Simulation summary

H₂FeSeO₅ in C2/c
functional: HSE
maximum local spin moment: 3.698 Bohr magnetons

Ag2CrGeO5 in P4/nmm
functional: r²SCAN
maximum local spin moment: 2.450 Bohr magnetons

PbNi₃Hf₄O₁₂ in Pm
functional: r²SCAN
maximum local spin moment: 1.680 Bohr magnetons

ilmenite-type SnMnO3 in R-3
functional: PBEsol+U
maximum local spin moment: 4.543 Bohr magnetons

lacunar spinel Mo₄AlS₈ in F-43m, at 4.5 GPa
functional: GGA-PBEsol
remark: doubtful: the smearing may have much effect on the result
maximum local spin moment: 0.001 Bohr magnetons

LiZnVF6 in P42nm
functional: r²SCAN
maximum local spin moment: 1.860 Bohr magnetons

CdMnSSe in Cm
functional: WC
maximum local spin moment: 4.000 Bohr magnetons

nickel(II) oxide in R-3m, +2% uniaxial strain along [11-20]
functional: GGA-PBEsol
maximum local spin moment: 1.267 Bohr magnetons
ΔE vs. the undeformed cell: 1.860 meV atom⁻¹
uniaxial normal stress (compression negative): 3.526 GPa
lab value: unstrained NiO (rhombohedral, R-3m): ordered moment = 2 μB (for Ni, neutron diffraction)

LiFeAlF6 in P321
functional: r²SCAN
maximum local spin moment: 3.720 Bohr magnetons

InCo₃Ga₂O₉ in Cmcm
functional: PBE+U
maximum local spin moment: 2.960 Bohr magnetons

LiMnAs in P4/nmm
functional: r²SCAN
maximum local spin moment: 3.584 Bohr magnetons
lab value: ordered moment = 3.72 μB (for Mn, at 1.6 K, by neutron diffraction, on a powder)

NiCrO4 in Cmcm
functional: r²SCAN
maximum local spin moment: 1.556 Bohr magnetons

MnGeSb2TeSe4 in Cm
functional: revTPSS
maximum local spin moment: 4.285 Bohr magnetons

CuCd₃Zn₄O₈ in Cm
functional: HSE
maximum local spin moment: 0.759 Bohr magnetons

ZrTi₂VO₈ in Cm
functional: GGA-PBE
maximum local spin moment: 1.037 Bohr magnetons

MnCdTe₂ in R3m, spins alternating (10-11) planes
functional: PBEsol0
maximum local spin moment: 4.420 Bohr magnetons

Sr2TiMnO6 in P4/mmm
functional: SCAN
remark: not the ground state
maximum local spin moment: 2.609 Bohr magnetons

Fe2SbO5 in I41/amd
functional: SCAN
maximum local spin moment: 3.914 Bohr magnetons

Ni₂Ti₄O₉F₂ in C2/m
functional: PBE+U
maximum local spin moment: 1.800 Bohr magnetons

Na₂MnSi₂O₆ in Fdd2
functional: r²SCAN
maximum local spin moment: 4.480 Bohr magnetons

NaCrSe₂ in R-3m, +3% shear strain between [0001] and [1-100]
functional: SCAN
maximum local spin moment: 3.068 Bohr magnetons
lab value: unstrained NaCrSe2 (R-3m): ordered moment = 2.36 μB (for Cr, powder neutron diffraction)

GdPtHg in Pnma
functional: PBE+U
maximum local spin moment: 6.930 Bohr magnetons

ScTi₄Fe₅Sn₅ in R3m
functional: GGA-PBE
maximum local spin moment: 1.740 Bohr magnetons

ZnFe₂HfO₆ in R3, +2.25% shear strain between [0001] and [11-20]
functional: PBE0
remark: doubtful: differences from other cells or methods may come from unequal k-meshes, smearings or other settings
maximum local spin moment: 3.962 Bohr magnetons

KLaVO4 in Pbcm
functional: r²SCAN
maximum local spin moment: 0.940 Bohr magnetons

VCoP₂S₆ in C2
functional: GGA-PBE
maximum local spin moment: 2.182 Bohr magnetons

Eu3Y7RhCd3 in P63/mmc
functional: PBE+U
maximum local spin moment: 6.800 Bohr magnetons

LiCr₂Te₂O₁₀ in C2/m
functional: PBE+U
maximum local spin moment: 2.750 Bohr magnetons

TiCrO₃ in R3c
functional: GGA-PBE
maximum local spin moment: 2.023 Bohr magnetons

sodium ferrate(V) in Pmn2₁, -0.8% biaxial strain in the (001) plane
functional: mBJ
maximum local spin moment: 1.748 Bohr magnetons

BaSr₂Mn₂O₆ in I4/mmm
functional: r²SCAN
maximum local spin moment: 3.630 Bohr magnetons

WVSTe₃ in P3m1
functional: GGA-PBE
maximum local spin moment: 1.266 Bohr magnetons